First-principles data

Within DSH, Rb substituting for Sr (6-fold site) in Sr2MoO5 (C2/m) (1 in 8) (remark: doubtful) is found to have a computed largest spacing between adjacent energy levels near the Fermi level of 4.639 eV.
The point defect Ti(Sc) (4-fold site) in I3Sc2 (#12) (8.33% Ti) was studied in rVV10, where its computed largest spacing between adjacent energy levels near the Fermi level equals 0.222 eV and its computed HOMO-LUMO gap equals 0.222 eV.
The point defect Pb(Bi) in BiCsO2 (#15) (1 in 8) was studied in PBEsol0 (remark: doubtful), where its computed largest spacing between adjacent energy levels near the Fermi level equals 2.000 eV.
Within HSE, ordered Ba0.25Sr0.75ZrO3 (#6) is found to have a computed largest spacing between adjacent energy levels near the Fermi level of 5.145 eV and a computed HOMO-LUMO gap of 5.145 eV.
spinel CdO4Rh2 was studied in GGA-PBEsol, where its computed largest spacing between adjacent energy levels near the Fermi level equals 0.735 eV and its computed HOMO-LUMO gap equals 0.735 eV.
Within GGA-PBEsol, the point defect Ta(Nb) in foordite (tin niobate) (1 in 8) is found to have a computed largest spacing between adjacent energy levels near the Fermi level of 1.752 eV and a computed HOMO-LUMO gap of 1.752 eV. In the lab, undoped SnNb2O6 (C2/c) shows a band gap of 2.4 eV.
Within r²SCAN, the point defect Ga(i)^0 in Al3Ga3P4Sb2 (#8) (36-atom cell) is found to have a computed largest spacing between adjacent energy levels near the Fermi level of 1.014 eV and a computed HOMO-LUMO gap of 0.000 eV.
The point defect Sn(Ga) in GaInSe3 (#12) (1 in 6) was studied in r2SCAN+D3(BJ), where its computed largest spacing between adjacent energy levels near the Fermi level equals 0.808 eV and its computed HOMO-LUMO gap equals 0.000 eV.
The point defect Al(In) (site 1 of 3) in ordered Sc0.625In0.375N (#160) (1 in 9) was studied in MS1, where its computed largest spacing between adjacent energy levels near the Fermi level equals 1.197 eV and its computed HOMO-LUMO gap equals 1.197 eV.
Within r²SCAN, the point defect O(F) in scheelite-type BiF4Li (1 in 16) is found to have a computed largest spacing between adjacent energy levels near the Fermi level of 4.250 eV and a computed HOMO-LUMO gap of 0.700 eV.
The point defect Zr(Al)^0 (site 1 of 2) in Al2O6PbZr (#146) (70-atom cell) was studied in HSE, where its computed largest spacing between adjacent energy levels near the Fermi level equals 2.806 eV, its computed HOMO-LUMO gap equals 1.443 eV, its net spin magnetization integrated over the cell equals 1 μ_B and its highest spin magnetic moment among all atomic sites equals 0.181 μ_B.
Within r2SCAN0, the point defect Au(In) in yttrium indium oxide (#185) (1 in 6) is found to have a computed largest spacing between adjacent energy levels near the Fermi level of 3.209 eV and a computed HOMO-LUMO gap of 3.209 eV. In experiments on undoped YInO3 (P63cm), the band gap is 3.8 eV (powder, diffuse reflectance edge).
Within r²SCAN, Pb substituting for Ga (site 4 of 4) in Ga4BNP4 (R3m) (1 in 12) (remark: doubtful: the moment doesn't fit the electron count, so bands are partly filled on this k-mesh) is found to have a computed largest spacing between adjacent energy levels near the Fermi level of 1.045 eV and a computed HOMO-LUMO gap of 0.000 eV.
The point defect Sb(S) in Cs2Pt3S4 (#69) (1 in 16) was studied in HISS, where its computed largest spacing between adjacent energy levels near the Fermi level equals 1.770 eV, its computed HOMO-LUMO gap equals 0.930 eV, its net spin magnetization integrated over the cell equals 1 μ_B and its highest spin magnetic moment among all atomic sites equals 0.160 μ_B.
As substituting for Se (site 2 of 2) in Pb3SSeTe (P3m1) (1 in 6) was studied in LDA, where its computed largest spacing between adjacent energy levels near the Fermi level equals 0.262 eV and its computed HOMO-LUMO gap equals 0.000 eV.
Within rev-vdW-DF2, the point defect Zr(Y) in CaCuTe3Y (#63) (1 in 6) is found to have a computed largest spacing between adjacent energy levels near the Fermi level of 0.256 eV and a computed HOMO-LUMO gap of 0.000 eV.
Within rVV10, a neutral Mg vacancy (site 2 of 2) in MgZn2O3 (Amm2) (24-atom cell) is found to have a computed largest spacing between adjacent energy levels near the Fermi level of 1.165 eV and a computed HOMO-LUMO gap of 0.000 eV. When MgZn2O3 (alloy, P63mc) is measured, the band gap is 3.99 eV (film, optical transmission).
Within HSE, the point defect V(O)^0 in portlandite (CaH2O2) (45-atom cell) is found to have a computed largest spacing between adjacent energy levels near the Fermi level of 5.582 eV and a computed HOMO-LUMO gap of 5.582 eV.
The point defect V(Se)^0 (site 1 of 3) in Cs2GeSe3 (#12) (36-atom cell) was studied in HSE, where its computed largest spacing between adjacent energy levels near the Fermi level equals 2.237 eV and its computed HOMO-LUMO gap equals 2.237 eV.
A neutral Ne interstitial in CaInVF6 (P312) (27-atom cell) was studied in HLE16 (remark: doubtful), where its computed largest spacing between adjacent energy levels near the Fermi level equals 1.775 eV.
The point defect V(P)^0 in As2B4PSb (#25) (32-atom cell) was studied in HSE, where its computed largest spacing between adjacent energy levels near the Fermi level equals 0.357 eV and its computed HOMO-LUMO gap equals 0.000 eV.
Hf substituting for Sc (site 2 of 3) in YSc5N6 (P4/mmm) (1 in 20) was studied in HSE, where its computed largest spacing between adjacent energy levels near the Fermi level equals 0.761 eV and its computed HOMO-LUMO gap equals 0.000 eV.
The point defect S(O) (site 3 of 3) in O7V2Y2 (#12) (1 in 21) was studied in r²SCAN, where its computed largest spacing between adjacent energy levels near the Fermi level equals 1.790 eV and its computed HOMO-LUMO gap equals 0.403 eV.
The point defect Bi(Hg) (next to 2 Se and 2 Te) in ordered Cd0.5Hg0.5Se0.75Te0.25 (#1) (1 in 8) was studied in HSE, where its computed largest spacing between adjacent energy levels near the Fermi level equals 0.874 eV and its computed HOMO-LUMO gap equals 0.000 eV.